* nickel(II) sulfide (Fm-3m, #225): DFT-PBE volume 13.3 Å³ per atom [experiment: NiS (R3m): volume 13.96 Å³/atom (diffraction)]
* AuCuSn2 (P-3m1, #164): revPBE+D3(BJ) volume 20.3 Å³ per atom